V3GaO8 (space group Cm) (-1.2% uniaxial strain parallel to [010]) was studied in PBEsol+DMFT, where its maximum dynamically screened moment of a d shell in the paramagnetic state equals 1.027 μB and its largest instantaneous d-electron local moment equals 1.704 μB.

Within PBEsol, YScAsTe (space group R3m) is found to have an average DOS within approximately ±0.2 eV of the Fermi level of 0.527 states/eV per atom, an avg. Fermi velocity v_F of 3.625 10⁵ m/s, a Hill shear modulus of 49.24 GPa, a Young's modulus (Voigt–Reuss–Hill average) of 121.9 GPa, a C11 of 129.2 GPa and a C12 of 45.32 GPa.

K3In2I5 (space group C2/m) (in the unit cell of Tl3In2I5) was studied in HSE06, where its calculated lowest direct bandgap equals 3.133 eV.

RbIn4I5 (space group I4/m) ((001) in-plane biaxial strain of +1.5%) was studied in r2SCAN (remark: without LO-TO splitting), where its highest optical phonon frequency at Γ equals 108 cm^-1.

Within mBEEF, TaN (space group Pm-3m) (on the lattice of WN) is found to have a calculated VBM–CBM gap of 0.0 eV. Experimentally, unstrained TaN (ε, hexagonal B35) has a band gap of 0 eV (a metal, no gap).

Within r2SCAN, TiW3 (space group Immm) (remark: without LO-TO splitting) is found to have a highest optical phonon frequency at Γ of 303 cm^-1.

Within r²SCAN+rVV10, BaBi2Te4 (space group R-3m) is found to have a lowest optical phonon frequency at Γ (imaginary shown as negative) of 25.25 cm^-1.

Within HSE12s, LiCrSe2 (space group R3m) is found to have a net magnetization of 0.8 μB/atom.

Within PBEsol, KRb2VO4 (space group I-42m) (external pressure of 2.5 GPa) is found to have a calculated lowest direct bandgap of 3.942 eV.

Within DD-r²SCANH, silicon(IV) fluoride (SiF4) (space group I-43m) (external pressure of 4 GPa) is found to have a calculated lowest direct bandgap of 15.90 eV.

Within PET-OMat-S (machine-learned potential), SrCoZn6 (space group P4/mmm) is found to have a heat of formation of -0.1 eV per atom.

Within PET-OMat-S (machine-learned potential), LiMgHgP (space group F-43m) is found to have a C11 of 100.1 GPa, a C12 of 24.70 GPa and a C44 of -0.46 GPa.

MgTiCu4In2 (space group P4/mmm) was studied in HSEsol, where its calculated VBM–CBM gap equals 0.0 eV.

Y2PtCuAl4 (space group Amm2) (on the lattice of Sc2PtCuAl4) was studied in r2SCAN, where its average nearest-neighbor distance equals 2.563 Å and its average of the 13 shortest interatomic distances from the Y site equals 3.039 Å.

Within HSE06, SrAl2PtPb (space group I4mm) (remark: without LO-TO splitting) is found to have a highest optical phonon frequency at Γ of 294 cm^-1.

Within r2SCAN, Al5InAs6 (space group P-31m) (-1% uniaxial strain parallel to [1-100]) is found to have a lowest optical phonon frequency at Γ (imaginary shown as negative) of 49.95 cm^-1.

beta-bismuth tetratitanate was studied in HSE06, where its lowest optical phonon frequency at Γ (imaginary shown as negative) equals -62.39 cm^-1.

CsPbCO3F (space group P-6m2) (+1.5% biaxial strain in the (0001) plane, other dimensions held) was studied in HSE06 (remark: without LO-TO splitting), where its highest optical phonon frequency at Γ equals 1456 cm^-1. Experiment gives unstrained CsPbCO3F (P-6m2) a highest zone-centre phonon of 1407 cm⁻¹ (vibrational spectroscopy).

Within HSE06+D3(BJ), ordered WS0.75Se1.25 (space group P3m1) ((0001) in-plane biaxial strain of +1.2%) is found to have a calculated VBM–CBM gap of 0.8 eV.

Zn5S3SeTe (space group R3m) ((10-10) in-plane biaxial strain of +1.5%) was studied in PBEsol (remark: without LO-TO splitting), where its highest optical phonon frequency at Γ equals 322 cm^-1.

Ti2N2O (space group C2/m) (in the unit cell of Hf2N2O) was studied in HSE06, where its calculated lowest direct bandgap equals 2.691 eV.

NbRu3 (space group I4/mmm) was studied in r2SCAN, where its calculated VBM–CBM gap equals 0.0 eV. As measured, NbRu3 (phase not stated) has a band gap of 0 eV (a metal, no gap).

Na2SrSnBr6 (space group R3) was studied in HSE06, where its calculated VBM–CBM gap equals 4.3 eV.

Ti3CoIr2Al6 (space group Cmmm) was studied in OFR2, where its average DOS within approximately ±0.4 eV of the Fermi level equals 0.653 states/eV per atom.